Crystal & Symmetry & System & Method & Remark & Result & lab value \\
\hline
MgGa$_2$S$_2$Se$_2$ & P1 & - & GW (G₀W₀@r2SCAN) & - & calculated E$_g$ (direct) 3.795 eV & - \\
Sr$_2$BiSbO$_6$ & R$\bar{3}$ & - & HSE06 & - & calculated E$_g$ (direct) 4.081 eV; median photon energy of the optical transitions 9.025 eV & - \\
baddeleyite-type TiO$_2$ & - & - & evGW@r2SCAN & - & calculated E$_g$ (direct) 4.516 eV & TiO2 (anatase, I41/amd): smallest direct gap = 3.98 eV (experiment quoted from earlier work) \\
PbTiO$_3$ & Amm2 & - & PBEsol & - & calculated E$_g$ (direct) 2.327 eV & - \\
Zr$_2$SiGeO$_8$ & Pmma & - & HSE06 & - & calculated E$_g$ (direct) 3.147 eV & - \\
C$_6$H$_4$BrNO & P2$_1$ & - & GW (G₀W₀@r2SCAN) & - & calculated E$_g$ (direct) 2.204 eV & - \\
Sr$_2$ScAuO$_6$ & Fm$\bar{3}$m & - & r2SCAN & - & calculated E$_g$ (direct) 1.892 eV & - \\
thortveitite (Sc2Si2O7) & C2/m & at 2.5 GPa & HSE06 & - & calculated E$_g$ (direct) 6.634 eV; directional harmonic mean hole mass ⟨1/m$_h$*⟩⁻¹ 2.851 m_e & - \\
S & P3$_2$21 & (11$\bar{2}$0) plane strained biaxially by +3% & evGW@r2SCAN & - & calculated E$_g$ (direct) 4.475 eV & - \\
Sr$_2$HgPAs & Cmc2$_1$ & - & mBEEF & - & calculated E$_g$ (direct) 0.646 eV & - \\
As$_2$SO$_2$ & C2 & +4.5% equibiaxial strain in (001), other strain components zero & r2SCAN+D3(BJ) & - & calculated E$_g$ (direct) 3.135 eV & - \\
BiSbSe$_3$ & P2$_1$/m & - & HSE06 & - & calculated E$_g$ (direct) 0.951 eV & - \\
Y$_3$Sc$_3$B$_2$N$_8$ & R3m & - & HISS+SOC & - & calculated E$_g$ (direct) 2.187 eV & - \\
Cs2AgRhCl6 & Fm-3m & on the lattice of Rb2AgRhCl6 & LDA & - & calculated E$_g$ (direct) 0.358 eV & - \\
Ga$_2$Al$_2$BAs$_5$ & R3m & - & SCAN & - & calculated E$_g$ (direct) 0.355 eV & - \\
cinnabar (HgS) & P3221 & +1.5% biaxial strain in the (11-20) plane, other dimensions held & HSE06+D3 & doubtful: two programs disagree under rev-vdW-DF2 & calculated E$_g$ (direct) 2.714 eV & unstrained HgS (hexagonal, P3121): band gap = 2.0 eV (300 K) \\
TlVF8 & Amm2 & - & evGW0@r2SCAN & - & calculated E$_g$ (direct) 5.650 eV & - \\
Tl$_3$SeO$_3$F$_3$ & R3m & - & HSE06 & - & calculated E$_g$ (direct) 3.649 eV; median photon energy of the optical transitions 8.035 eV & - \\
Cd3GeO4 & P1 & - & HLE17 & - & calculated E$_g$ (direct) 1.920 eV & - \\
ZrTi$_2$Se$_6$ & P$\bar{3}$1m & - & HSE06+D3(BJ) & doubtful & calculated E$_g$ (direct) 0.993 eV & - \\
ordered Mg$_{0.25}$Zn$_{0.75}$Te & P3m1 & - & HSE06@PBE & - & calculated E$_g$ (direct) 2.208 eV & Mg0.25Zn0.75Te (alloy, F-43m): band gap = 2.4 eV (UV-vis-NIR transmittance) \\
C$_2$H$_6$N$_{10}$S$_2$ & P$\bar{1}$ & (001) plane strained biaxially by -1% & HLE16 & - & calculated E$_g$ (direct) 2.582 eV & - \\
ZrMo$_2$O$_8$ & C2/m & under uniaxial strain of +1.6% in the [001] direction & LDA & - & calculated E$_g$ (direct) 3.029 eV & - \\
Ga$_2$Al$_2$NP$_3$ & Cm & +2% equibiaxial strain in (100), other strain components zero & HSE06 & - & calculated E$_g$ (direct) 1.177 eV; directional harmonic mean hole mass ⟨1/m$_h$*⟩⁻¹ 0.278 m_e; E(ε) − E(0) 11.05 meV atom⁻¹; mean in-plane stress σ$_∥$ (positive = tensile) 4.837 GPa & - \\
LaScAl2O6 & P-3m1 & +1.5% uniaxial strain along [11-20] & PBE0 & - & calculated E$_g$ (direct) 6.100 eV; median photon energy of the optical transitions 11.85 eV & - \\
C$_5$H$_5$BrClN & Pca2$_1$ & under 1.5 GPa & HSE06+D3(BJ) & - & calculated E$_g$ (direct) 4.004 eV; directional harmonic mean hole mass ⟨1/m$_h$*⟩⁻¹ 3.234 m_e & - \\
AgAuN$_2$O$_6$ & P2 & under 4 GPa & r2SCAN & - & calculated E$_g$ (direct) 1.400 eV & - \\
InSH & Pm & under uniaxial strain of +2% in the [001] direction & HSE06+D3 & - & calculated E$_g$ (direct) 2.487 eV; directional harmonic mean hole mass ⟨1/m$_h$*⟩⁻¹ 2.664 m_e; E(ε) − E(0) 1.477 meV atom⁻¹; axial stress under uniaxial loading (tensile positive) 1.085 GPa & - \\
delafossite InAgO2 & R-3m & - & HSE12s & - & calculated E$_g$ (direct) 2.817 eV & smallest direct gap = 3.0 eV (3-layer polytype, powder, diffuse reflectance) \\
Sn3Si5 & Pmm2 & - & HSE06 & - & calculated E$_g$ (direct) 0.428 eV & - \\
PbZn2SSe2 & P3m1 & - & r2SCANh & - & calculated E$_g$ (direct) 1.462 eV & - \\
Ag$_3$TaSSe$_3$ & R3m & (11$\bar{2}$0) plane strained biaxially by +2% & MGGAC & - & calculated E$_g$ (direct) 2.449 eV & - \\